Relaxed structures from a DFT study of La on C's site in SiC (F-43m)

They can include metastable forms and reference structures, such as a clean host or a free molecule. Learned potentials proposed many of the starting structures, and made any amorphous part.

A periodic cell (C35LaSi36, charge +4, atomic moments summing to 0.6 μB), relaxed in r2SCAN with forces of up to 0.12 eV/Å left:
72
Lattice="0 -4.3567 8.7134 8.7134 0 4.3567 -4.3567 8.7134 0" pbc="T T T"
C -1.134 3.316 1.069
Si -2.221 4.381 2.193
Si 0.048 6.472 2.195
Si -0.241 2.43 2.4
Si 2.714 -0.521 2.777
C 1.06 -1.102 3.293
C -1.119 1.099 3.309
C 3.295 1.133 3.288
C 1.099 3.307 3.297
C -1.098 5.429 3.282
C 3.256 5.426 3.272
C 1.103 7.626 3.277
Si -0.01 0.021 4.38
Si 4.424 0.02 4.418
Si 2.174 2.208 4.372
Si 6.503 2.205 4.366
Si 4.346 4.346 4.361
Si -0.021 4.366 4.396
Si -2.19 6.473 4.419
Si 2.137 6.473 4.359
C 1.069 1.129 5.426
C 3.259 -1.081 5.453
C 5.46 1.118 5.476
C -1.105 3.276 5.471
C 3.26 3.276 5.451
C -3.297 5.43 5.465
C 1.079 5.436 5.467
C 5.422 5.453 5.451
C 3.248 7.621 5.488
Si -0.018 -2.165 6.505
Si 4.407 -2.153 6.513
Si 2.167 0.082 6.476
Si -0.016 2.194 6.548
Si 4.352 2.211 6.544
Si -2.203 4.354 6.511
Si 4.35 6.511 6.547
Si 6.527 0.034 6.555
Si 2.183 4.352 6.552
C 1.041 -1.052 7.588
C 5.466 -1.075 7.626
C -1.097 1.101 7.627
C 3.263 1.104 7.62
C -3.289 3.266 7.64
C 1.076 3.269 7.624
C 5.435 3.281 7.637
C -1.102 5.438 7.626
C 3.256 5.454 7.628
Si 2.641 -1.633 8.2
Si 6.548 -2.159 8.708
Si -0.014 0.029 8.717
Si 4.413 0.061 8.698
Si -2.192 2.131 8.727
Si 2.169 2.187 8.702
Si 6.503 2.21 8.747
Si 0.035 4.357 8.708
Si 4.332 4.356 8.705
La 1.425 -3.596 9.594
C 5.43 -3.243 9.777
C 3.278 -1.082 9.812
C 7.617 -1.074 9.802
C 1.102 1.075 9.793
C 5.456 1.096 9.822
C -1.073 3.252 9.811
C 3.25 3.269 9.797
Si 2.118 4.365 10.825
Si 4.388 -2.164 10.891
Si 2.17 0.005 10.886
Si 6.539 -0.002 10.907
Si 4.319 2.13 10.851
C 7.582 -3.223 11.96
C 5.438 -1.079 11.982
Si 3.806 3.905 12.601

A periodic cell (C35LaSi36, charge +2, atomic moments summing to 0.6 μB), relaxed in r2SCAN with forces of up to 0.35 eV/Å left:
72
Lattice="0 -4.3567 8.7134 8.7134 0 4.3567 -4.3567 8.7134 0" pbc="T T T"
C -1.17 3.32 1.049
Si -0.237 2.248 2.225
Si -2.229 4.368 2.176
Si 0.069 6.443 2.194
Si 2.693 -0.611 2.824
C 1.079 3.231 3.212
C 3.257 5.42 3.246
C 1.03 -1.159 3.331
C -1.157 1.072 3.312
C 3.325 1.081 3.293
C -1.103 5.402 3.273
C 1.121 7.593 3.265
Si 2.168 2.187 4.334
Si 6.501 2.198 4.336
Si -0.012 4.31 4.349
Si 4.336 4.353 4.344
Si 2.17 6.478 4.343
Si 4.09 8.645 4.28
Si -0.033 0.005 4.363
Si 4.44 -0.015 4.399
Si -2.207 6.429 4.433
C 3.254 -1.102 5.438
C 1.058 1.127 5.395
C 3.261 3.255 5.421
C 1.094 5.398 5.408
C 5.408 5.451 5.448
C 5.469 1.096 5.463
C -1.108 3.263 5.456
C -3.308 5.398 5.483
C 3.191 7.561 5.47
Si 2.152 0.087 6.445
Si -0.042 -2.185 6.514
Si 6.528 -0.008 6.549
Si -0.025 2.184 6.53
Si 4.359 2.193 6.518
Si -2.201 4.337 6.54
Si 2.18 4.333 6.523
Si 0.074 6.518 6.476
Si 4.324 6.512 6.534
C 1.025 -1.034 7.541
C 5.459 -1.097 7.616
C -1.11 1.104 7.622
C 3.264 1.104 7.596
C 1.089 3.241 7.607
C 5.426 3.267 7.623
C -1.039 5.429 7.571
C 3.25 5.424 7.621
C -3.293 3.291 7.676
Si 2.677 -1.591 8.064
Si 6.539 -2.182 8.699
Si -0.03 0.011 8.702
Si 4.423 0.066 8.691
Si -2.203 2.159 8.739
Si 2.179 2.169 8.703
Si 6.504 2.196 8.734
Si 0.06 4.329 8.702
Si 4.328 4.333 8.71
C 3.317 -1.069 9.75
La 1.898 -3.316 9.774
C 5.445 -3.28 9.777
C 7.598 -1.086 9.797
C 1.104 1.046 9.774
C 5.441 1.118 9.827
C -1.029 3.201 9.838
C 3.254 3.248 9.8
Si 4.416 -2.176 10.869
Si 2.179 -0.016 10.857
Si 6.524 0.011 10.893
Si 4.338 2.182 10.904
Si 2.156 4.337 10.856
C 7.534 -3.243 11.92
C 5.425 -1.076 11.969
